Simulation summary

1. orthorhombic PbZrO₃: GGA-PBEsol calculated lowest direct band-gap energy E_dir 2.694 eV
2. Mn₂Fe₃PdNi₄ [P4mm, #99]: MACE-MPA-0 (machine-learned potential) V/N 12.3 A^3/atom
3. RuCoNiSi6 [P3m1], +1.5% biaxial strain in the (10-10) plane: GGA-PBE DOS within ~0.2 eV of EF 0.378 states/eV per atom
4. In₃Sb₂As [C222₁, #20]: GGA-PBE V/N 34.1 A^3/atom
5. ScBN₂ [P3̄m1, #164], at the lattice parameters of AlBN₂: rSCAN (remark: doubtful) DOS within ~0.2 eV of EF 0.490 states/eV per atom
6. WMoS3Se [P3m1], -0.8% biaxial strain in the (0001) plane: GGA-PBE calculated lowest direct band-gap energy E_dir 0.908 eV
7. Al₂Ga₂N₃As [P3m1, #156]: r2SCAN+rVV10 DOS within ~0.2 eV of EF 0.124 states/eV per atom
8. ZrGe₂SiO₈ [C2, #5]: GGA-PBEsol average electron effective mass 0.64 m₀
9. Pt2Mo-type VNi₂: WC DOS within ~0.2 eV of EF 0.861 states/eV per atom, mean magnitude of the group velocity on the Fermi surface 3.470 10⁵ m/s
10. Ca4ZrO6 [R-3c]: GGA-PBE directionally averaged hole effective mass (harmonic mean) 1.744 m₀
11. TiSi₃C₄ [P4̄m2, #115], under uniaxial strain of +2.4% in the [001] direction: HSE calculated lowest direct band-gap energy E_dir 2.201 eV
12. Ba₃ZrNb₂O₉ [P4/mmm, #123]: MACE-MPA-0 (machine-learned potential) GH 75.63 GPa, polycrystalline Young's modulus (Hill) 195.0 GPa, Poisson's ratio (Voigt–Reuss–Hill average) 0.289, longitudinal sound speed in the polycrystalline material 6.372 km s⁻¹, polycrystalline shear wave velocity 3.470 km s⁻¹, Debye temperature from elastic constants 470.6 K
13. CaLa₂ZrO₆ [P2₁/c, #14]: SevenNet-0+D3(BJ) (machine-learned potential) GH 55.72 GPa, polycrystalline Young's modulus (Hill) 145.9 GPa
14. WMoO₆, isolated sheet: r²SCAN (remark: doubtful) VBM depth below vacuum 9.10 eV
15. Ge2SbScTe5 [P3m1], +2% uniaxial strain along [1-100], other dimensions held: rev-vdW-DF2 directionally averaged hole effective mass (harmonic mean) 0.163 m₀, strain energy per atom 2.515 meV per atom, σ (uniaxial, tension positive) 1.259 GPa
16. MgZnF₄ [Cmmm, #65], -1.5% (001) biaxial strain: PET-OMAD-S (machine-learned potential) V/N 11.1 A^3/atom
17. Co₂NiSn₂S₂ [C2/m, #12], -1.5% (001) biaxial strain: MACE-MPA-0 (machine-learned potential) strain energy per atom 4.295 meV per atom, mean biaxial stress (tension positive) -3.008 GPa
18. CaYAl₈ [Cmmm, #65], under uniaxial strain of +2.4% in the [010] direction: PW91 calculated bandgap energy 0.00 eV
19. bcc Al: MEAM (force field) total energy with respect to the face-centered cubic phase 118.3 meV per atom
20. In₃NPAs [P3m1, #156]: SCAN DOS within ~0.2 eV of EF 0.104 states/eV per atom
21. ScLuSi₂O₇ [C2, #5]: GGA-PBEsol calculated lowest direct band-gap energy E_dir 4.778 eV
22. InI3 [P21/c]: r2SCAN+D3(BJ) shortest In–neighbor distance in the first coordination shell 2.670 angstrom, maximum first-shell In–neighbour separation r_max 2.863 angstrom
23. 1T-PtTe₂: LDA C33 72.52 GPa, C44 40.98 GPa
24. calcite-type InBO₃ [R3̄c, #167]: CHGNet 0.3.0 (machine-learned potential) V/N 10.9 A^3/atom; vs measured: volume = 10.36 Å³/atom (296 K, diffraction)